Computed values

Crystal & Space group & Case & experiment & Theory & Volume [Å³ per atom] \\
\hline
silver antimonate (AgSbO$_{3}$) & No. 12 & - & AgSbO3 (Fd-3m): volume = 13.44 Å³/atom (298 K, diffraction) & r2SCAN & 14.1 \\
AcSCl & No. 216 & - & - & r2SCAN & 29.3 \\
Ca2Os2O7 & Fd-3m & - & Ca2Os2O7 (Imma): volume = 12.22 Å³/atom (diffraction) & r2SCAN & 12.3 \\
ScFe$_{2}$ & No. 227 & - & volume = 14.53 Å³/atom (diffraction) & PBE & 14.0 \\
lithium zinc silicate (Li$_{2}$ZnSiO$_{4}$) & No. 31 & - & - & r2SCAN & 10.1 \\
LiAl$_{2}$SbN$_{4}$ & No. 7 & - & - & r²SCAN+rVV10 & 11.5 \\
K$_{2}$MnBi$_{2}$ & No. 72 & - & - & r2SCAN & 38.9 \\
TiNi$_{6}$Al & No. 187 & - & - & r2SCAN & 11.2 \\
LiMn$_{5}$N$_{4}$ & No. 111 & - & - & r2SCAN & 11.8 \\
Zn$_{2}$Si$_{2}$BN$_{5}$ & No. 4 & - & - & r2SCAN & 9.2 \\
Pb$_{25}$O$_{42}$ & No. 8 & ISPIN = 1 & - & r²SCAN+rVV10 & 16.8 \\
Li$_{7}$Fe$_{7}$Mo$_{2}$O$_{16}$ & No. 12 & - & - & r²SCAN+U & 9.5 \\